{"compound": "La4AgS7", "space_group": "C2/m", "system": "+2.4% biaxial strain in the (010) plane", "method": "r²SCAN", "energy relative to the unstrained cell [meV/atom]": 8.143, "mean in-plane stress, positive in tension [GPa]": 2.125}
{"compound": "PrTiGe", "space_group": "P4/nmm", "system": "+0.8% biaxial strain in the (100) plane", "method": "r2SCAN+SOC", "largest spin moment on one atom [μB]": 2.147, "largest orbital moment on one atom, in size [μB]": 0.428}
{"compound": "Mg3PN3", "space_group": "P63/mmc", "system": "at 4.5 GPa", "method": "r²SCAN", "change in volume [%]": -3.846}
{"compound": "orthorhombic Hg2MgTe3", "space_group": "Cmc21, #36", "method": "GGA-PBEsol", "hole mass (harmonic mean over directions) [m_e]": 0.106}
{"compound": "trigonal ZrHf3S2Se6", "space_group": "P3m1, #156", "system": "on the lattice of Hf3TiS2Se6", "method": "HSE06+D3(BJ)", "calculated band gap [eV]": 0.88}
{"compound": "hexagonal LiO", "space_group": "P63/mmc", "system": "+0.75% uniaxial strain along [1-100]", "method": "r²SCAN", "remark": "doubtful", "hole mass (harmonic mean over directions) [m_e]": 2.716}
{"compound": "cubic Mn2Cr", "space_group": "Fd-3m, #227", "system": "on the lattice of WMn2", "method": "DFT-LDA", "net moment [μB per atom]": 0.00}
{"compound": "tetragonal InCu6Ge", "space_group": "P4/mmm, #123", "method": "HISS", "calculated band gap [eV]": 0.00}
{"compound": "hexagonal WSe2", "space_group": "P-6m2, #187", "system": "at 8 GPa", "method": "GFN1-xTB (tight binding)", "mean electron mass [electron masses]": 0.47}
{"compound": "monoclinic TiBaS4", "space_group": "C2/c, #15", "method": "HSE", "calculated smallest direct gap [eV]": 2.459}
{"compound": "rhombohedral Pb2TlKBr6", "space_group": "R3, #146", "method": "HSE", "onset of strong absorption (10 per μm) [eV]": 3.769, "reflectance at 589 nm [%]": 12.37, "refractive index at 589 nm": 2.085, "extinction coefficient at 589 nm": 0.000, "refractive index at 193 nm": 1.919, "extinction coefficient at 193 nm": 1.326}
{"compound": "trigonal Hg2Zn2SeTe3", "space_group": "P3m1, #156", "method": "AM05", "remark": "doubtful: it includes the strain energy of another functional's geometry", "energy of formation [eV per atom]": -0.29}
{"compound": "tetragonal Li2CN2", "space_group": "I4/mmm, #139", "system": "+0.5% biaxial strain in the (001) plane", "observed": "unstrained Li2CN2 (I4/mmm): volume 11.78 Å³/atom (diffraction)", "method": "DFT-LDA", "volume [Å³ per atom]": 11.1}
{"compound": "SrCu2GeSb2", "space_group": "P-3m1", "system": "+2% biaxial strain in the (0001) plane, other dimensions held", "method": "GGA-PBEsol", "density of states within about 0.2 eV of the Fermi level [states/eV per atom]": 0.155, "energy relative to the unstrained cell [meV/atom]": 8.791, "mean in-plane stress, positive in tension [GPa]": 3.061}
{"compound": "rhombohedral CoNi7", "space_group": "R-3m, #166", "system": "on the lattice of Mn7Co", "method": "GGA-PBEsol", "density of states within about 0.2 eV of the Fermi level [states/eV per atom]": 1.571, "spin polarisation near the Fermi level [%]": -71.01, "elastic constant C11 [GPa]": 332.8, "elastic constant C12 [GPa]": 155.4, "elastic constant C13 [GPa]": 87.14, "elastic constant C33 [GPa]": 402.3}
{"compound": "trigonal GeC", "space_group": "P3m1, #156", "method": "PET-OMat-S (machine-learned potential)", "volume [Å³ per atom]": 12.2}
{"compound": "chalcopyrite CuGaS2", "space_group": "I-42d", "observed": "volume 18.72 Å³/atom (diffraction)", "method": "SCAN", "volume [Å³ per atom]": 18.7}
{"compound": "monoclinic Sn2SSeTe2", "space_group": "C2, #5", "system": "C2 order with 100% unlike pairs", "method": "GGA-PBEsol", "lattice constant a [Å]": 12.88, "lattice constant b [Å]": 6.273, "lattice constant c [Å]": 4.871, "density [g/cm³]": 5.398, "mean distance to the nearest neighbour [Å]": 2.603}
{"compound": "orthorhombic Ir3Ag3Co2", "space_group": "Amm2, #38", "method": "GGA-PBEsol", "net moment [μB per atom]": 0.46}
{"compound": "rhombohedral V2Ti2C3", "space_group": "R-3m, #166", "method": "PBEsol+DMFT", "calculated band gap [eV]": 0.00}
{"compound": "monoclinic VAg2LiS3Se", "space_group": "Cm, #8", "method": "GGA-PBEsol", "hole mass (harmonic mean over directions) [m_e]": 0.695, "shear modulus (Hill average) [GPa]": 8.16, "Young's modulus (Hill average) [GPa]": 21.67, "Poisson's ratio (Hill average)": 0.328, "longitudinal speed of sound in a polycrystal [km/s]": 2.970}
{"compound": "triclinic C4Br4S3", "space_group": "P-1, #2", "system": "at 3 GPa", "method": "HSE06+D3", "longest distance from S to its first shell of neighbours [Å]": 1.719, "change in volume [%]": -20.07}
{"compound": "A15 SnV3", "space_group": "Pm-3n, #223", "system": "-1% biaxial strain in the (111) plane", "method": "r²SCAN", "energy relative to the unstrained cell [meV/atom]": 1.334, "mean in-plane stress, positive in tension [GPa]": -1.000}
{"compound": "rhombohedral V2TaC2", "space_group": "R-3m, #166", "system": "-0.8% biaxial strain in the (11-20) plane", "method": "r²SCAN", "volume [Å³ per atom]": 11.0}
{"compound": "Ag3SO4F", "space_group": "P-43m", "system": "-1.2% biaxial strain in the (001) plane", "method": "HLE17", "calculated smallest direct gap [eV]": 3.772}
{"compound": "monoclinic Sn2CoSi2", "space_group": "C2/m, #12", "method": "r2SCAN+rVV10", "density of states within about 0.2 eV of the Fermi level [states/eV per atom]": 0.433}
{"compound": "tetragonal Sn2LaKO6", "space_group": "P4/mmm, #123", "system": "+2.4% uniaxial strain along [100], other dimensions held", "method": "GGA-PBEsol", "calculated band gap [eV]": 1.17}
{"compound": "tetragonal Sn2ZrBaO6", "space_group": "P4mm, #99", "method": "OFR2", "volume [Å³ per atom]": 14.2}
{"compound": "orthorhombic Ga2Ba2O5", "space_group": "Ima2, #46", "system": "on the lattice of Ba2In2O5", "method": "GGA-PBEsol", "mean electron mass [electron masses]": 0.18}
{"compound": "tetragonal InCu2Gd2", "space_group": "P4/mbm, #127", "method": "HSE", "net moment [μB per atom]": 3.07}
{"compound": "orthorhombic WV2TaTe8", "space_group": "Imm2, #44", "system": "on the lattice of TaNb2WTe8", "method": "r2SCAN+rVV10", "density of states within about 0.4 eV of the Fermi level [states/eV per atom]": 0.453, "spin polarisation near the Fermi level [%]": 27.33, "largest spin moment on one atom [μB]": 1.435}
{"compound": "triclinic C12H10Cl2ZnN2O4", "space_group": "P-1, #2", "system": "on the lattice of C12H10Cl2HgN2O4", "method": "vdW-DF-cx", "calculated band gap [eV]": 2.38}